First-principles data

## cubic PbMo3 (Pm-3n, cubic)
r²SCAN results
Poisson's ratio (Hill average): 0.316
longitudinal speed of sound in a polycrystal: 5.332 km/s
transverse speed of sound in a polycrystal: 2.763 km/s
elastic Debye temperature: 357.1 K

## CdHe2SnF6 (Fm-3m)
HSE results
Poisson's ratio (Hill average): 0.347

## cubic Al2LaBaO6 (Fm-3m, cubic)
GGA-PBEsol results
Poisson's ratio (Hill average): 0.306
longitudinal speed of sound in a polycrystal: 6.669 km/s
transverse speed of sound in a polycrystal: 3.524 km/s
elastic Debye temperature: 523.8 K

## cubic In4Mo (Im-3m, cubic)
HISS results
Poisson's ratio (Hill average): 0.215
longitudinal speed of sound in a polycrystal: 4.729 km/s
transverse speed of sound in a polycrystal: 2.850 km/s
elastic Debye temperature: 319.8 K

## CsCl-type AlRu
r²SCAN results
Poisson's ratio (Hill average): 0.275
longitudinal speed of sound in a polycrystal: 6.896 km/s
transverse speed of sound in a polycrystal: 3.844 km/s
elastic Debye temperature: 538.3 K
experiment: Poisson's ratio 0.28 (polycrystal, experimental column of Table 8)

## half-Heusler InLiGe
GGA-PBEsol results
Poisson's ratio (Hill average): 0.198
longitudinal speed of sound in a polycrystal: 4.333 km/s
transverse speed of sound in a polycrystal: 2.660 km/s
elastic Debye temperature: 318.2 K

## B1 CaTe
r²SCAN results
Poisson's ratio (Hill average): 0.231
longitudinal speed of sound in a polycrystal: 4.204 km/s
transverse speed of sound in a polycrystal: 2.488 km/s
elastic Debye temperature: 256.9 K

## rock salt YAs
r²SCAN results
Poisson's ratio (Hill average): 0.215
longitudinal speed of sound in a polycrystal: 5.363 km/s
transverse speed of sound in a polycrystal: 3.229 km/s
elastic Debye temperature: 365.1 K

## cubic RuGe (Pm-3m, cubic)
PET-OMAD-S (machine-learned potential) results
Poisson's ratio (Hill average): 0.327
longitudinal speed of sound in a polycrystal: 5.566 km/s
transverse speed of sound in a polycrystal: 2.821 km/s
elastic Debye temperature: 395.7 K

## cubic NbAlO4 (F-43m, cubic)
GGA-PBEsol results
Poisson's ratio (Hill average): 0.401
longitudinal speed of sound in a polycrystal: 7.585 km/s
transverse speed of sound in a polycrystal: 3.090 km/s
elastic Debye temperature: 362.7 K

## cubic GaAuZr6 (Pm-3, cubic)
GGA-PBEsol results
Poisson's ratio (Hill average): 0.279
longitudinal speed of sound in a polycrystal: 4.895 km/s
transverse speed of sound in a polycrystal: 2.710 km/s
elastic Debye temperature: 330.9 K

## Ti5Mn3Ge4 (C2/m)
GGA-PBEsol results
Poisson's ratio (Hill average): 0.303
longitudinal speed of sound in a polycrystal: 6.019 km/s
transverse speed of sound in a polycrystal: 3.197 km/s
elastic Debye temperature: 437.5 K

## cubic PtTi3N (Pm-3m, cubic)
GGA-PBEsol results
Poisson's ratio (Hill average): 0.300
longitudinal speed of sound in a polycrystal: 6.346 km/s
transverse speed of sound in a polycrystal: 3.390 km/s
elastic Debye temperature: 475.6 K

## Hf3SnO8 (P-43m)
r²SCAN results
Poisson's ratio (Hill average): 0.408
longitudinal speed of sound in a polycrystal: 5.592 km/s
transverse speed of sound in a polycrystal: 2.203 km/s
elastic Debye temperature: 334.8 K

## cubic RhAu3 (Pm-3m, cubic)
GGA-PBEsol results
Poisson's ratio (Hill average): 0.422
longitudinal speed of sound in a polycrystal: 3.666 km/s
transverse speed of sound in a polycrystal: 1.345 km/s
elastic Debye temperature: 180.1 K

## cubic Co4NbSc (F-43m, cubic)
GGA-PBEsol results
Poisson's ratio (Hill average): 0.290
longitudinal speed of sound in a polycrystal: 6.590 km/s
transverse speed of sound in a polycrystal: 3.582 km/s
elastic Debye temperature: 513.2 K